* monoclinic KMnO₂ in C2/m: r²SCAN+U maximum on-site magnetic moment 3.33 μ_B, saturation magnetic polarisation J_s 0.00 T, energy gain of the FM state over the most stable alternative spin configuration -41 meV per magnetic atom
* tetragonal Ba₃NiO₅ in I4/mcm: r²SCAN+rVV10 (remark: the magnetic order is undecided) maximum on-site magnetic moment 1.93 μ_B, saturation magnetic polarisation J_s 0.31 T, abs((N_↑ − N_↓)/(N_↑ + N_↓)) at E_F 100 %, energy gain of the FM state over the most stable alternative spin configuration 2 meV per magnetic atom
* monoclinic Fr₂CoO₃ in Cm: r²SCAN+U maximum on-site magnetic moment 2.85 μ_B, saturation magnetic polarisation J_s 0.00 T, energy gain of the FM state over the most stable alternative spin configuration -277 meV per magnetic atom
* orthorhombic Ag₂BiCu₂Pd₂O₈ in Fmmm: DFT-r2SCAN maximum on-site magnetic moment 0.51 μ_B, saturation magnetic polarisation J_s 0.12 T, abs((N_↑ − N_↓)/(N_↑ + N_↓)) at E_F 16 %, energy gain of the FM state over the most stable alternative spin configuration 17.9 meV per magnetic atom
* monoclinic Eu₂Sc₅O₉ in C2/m: DFT-r2SCAN maximum on-site magnetic moment 6.61 μ_B, saturation magnetic polarisation J_s 0.00 T, abs((N_↑ − N_↓)/(N_↑ + N_↓)) at E_F 0.0 %, energy gain of the FM state over the most stable alternative spin configuration -2 meV per magnetic atom
* CdMn3O4 in R-3m: r²SCAN+U maximum on-site magnetic moment 4.27 μ_B, saturation magnetic polarisation J_s 0.00 T, energy gain of the FM state over the most stable alternative spin configuration -52 meV per magnetic atom
* monoclinic K₃Eu₂TaO₆ in C2/m: DFT-PBE maximum on-site magnetic moment 6.57 μ_B, saturation magnetic polarisation J_s 0.83 T, energy gain of the FM state over the most stable alternative spin configuration 3 meV per magnetic atom
* triclinic CaNi(TeO₃)₂ in P1̄: r²SCAN+U maximum on-site magnetic moment 1.70 μ_B, saturation magnetic polarisation J_s 0.00 T, energy gain of the FM state over the most stable alternative spin configuration -1 meV per magnetic atom
* orthorhombic CdMn₂SnS₄ in Cmmm: DFT-r2SCAN maximum on-site magnetic moment 4.46 μ_B, saturation magnetic polarisation J_s 0.00 T, energy gain of the FM state over the most stable alternative spin configuration -49 meV per magnetic atom
* monoclinic Ni₂V₂O₇ (nickel(II) pyrovanadate) in C2/m: r²SCAN+U maximum on-site magnetic moment 1.70 μ_B, saturation magnetic polarisation J_s 0.00 T, energy gain of the FM state over the most stable alternative spin configuration -1.3 meV per magnetic atom
* tetragonal Ta₄Ni₂C₃ in P4/mmm: DFT-r2SCAN maximum on-site magnetic moment 0.10 μ_B, saturation magnetic polarisation J_s 0.03 T, abs((N_↑ − N_↓)/(N_↑ + N_↓)) at E_F 18 %, energy gain of the FM state over the most stable alternative spin configuration 1 meV per magnetic atom
* monoclinic MgMn₄O₈ in Cm: r²SCAN+U maximum on-site magnetic moment 4.09 μ_B, saturation magnetic polarisation J_s 1.21 T, energy gain of the FM state over the most stable alternative spin configuration 6 meV per magnetic atom
* orthorhombic MnTiF₇ in Imma: r²SCAN+U (remark: the magnetic order is undecided) maximum on-site magnetic moment 3.31 μ_B, saturation magnetic polarisation J_s 0.36 T, energy gain of the FM state over the most stable alternative spin configuration 0.0 meV per magnetic atom
* Na2PuF6 in Immm: DFT-r2SCAN (remark: the magnetic order is undecided) maximum on-site magnetic moment 3.53 μ_B, saturation magnetic polarisation J_s 0.38 T, energy gain of the FM state over the most stable alternative spin configuration 0.0 meV per magnetic atom
* tetragonal LiMnAs in P4/nmm: DFT-r2SCAN maximum on-site magnetic moment 4.03 μ_B, saturation magnetic polarisation J_s 0.00 T, energy gain of the FM state over the most stable alternative spin configuration -421 meV per magnetic atom; vs measured: ordered moment = 3.72 μB (for Mn, at 1.6 K, by neutron diffraction, on a powder)
* monoclinic RbCr(C₂O₄)₂·2H₂O in C2/m: r²SCAN+U (remark: the magnetic order is undecided) maximum on-site magnetic moment 2.44 μ_B, saturation magnetic polarisation J_s 0.14 T, energy gain of the FM state over the most stable alternative spin configuration 0.0 meV per magnetic atom
* tetragonal MnTe (manganese monotelluride) in P4/nmm: r²SCAN+rVV10 maximum on-site magnetic moment 4.19 μ_B, saturation magnetic polarisation J_s 0.00 T, energy gain of the FM state over the most stable alternative spin configuration -340 meV per magnetic atom; vs measured: MnTe (NiAs type, P63/mmc): ordered moment = 5 μB (for Mn)
* rhombohedral NaMnCd₃P₃ in R3m: r²SCAN+rVV10 maximum on-site magnetic moment 4.00 μ_B, saturation magnetic polarisation J_s 0.00 T, energy gain of the FM state over the most stable alternative spin configuration -338.1 meV per magnetic atom
* tetragonal Cs₂CoCl₅ in P4/mmm: r²SCAN+U+rVV10 maximum on-site magnetic moment 2.10 μ_B, saturation magnetic polarisation J_s 0.00 T, energy gain of the FM state over the most stable alternative spin configuration -51 meV per magnetic atom
* K2ReI6 in P21/c: r²SCAN+rVV10 maximum on-site magnetic moment 2.12 μ_B, saturation magnetic polarisation J_s 0.00 T, energy gain of the FM state over the most stable alternative spin configuration -14 meV per magnetic atom
* rhombohedral Zr₂Fe₃Co in R3̄m: DFT-PBE maximum on-site magnetic moment 1.63 μ_B, saturation magnetic polarisation J_s 0.00 T, abs((N_↑ − N_↓)/(N_↑ + N_↓)) at E_F 0.0 %, energy gain of the FM state over the most stable alternative spin configuration -3 meV per magnetic atom
* tetragonal CoMnO₂ in I4̄2d: r²SCAN+U maximum on-site magnetic moment 3.99 μ_B, saturation magnetic polarisation J_s 0.47 T, energy gain of the FM state over the most stable alternative spin configuration -151 meV per magnetic atom
* monoclinic Li₂NiF₅ in P2/m: r²SCAN+U maximum on-site magnetic moment 0.91 μ_B, saturation magnetic polarisation J_s 0.00 T, energy gain of the FM state over the most stable alternative spin configuration -50 meV per magnetic atom
* tetragonal Fe₂AuF₃ in I4̄m2: r²SCAN+U maximum on-site magnetic moment 3.35 μ_B, saturation magnetic polarisation J_s 0.00 T, energy gain of the FM state over the most stable alternative spin configuration -47 meV per magnetic atom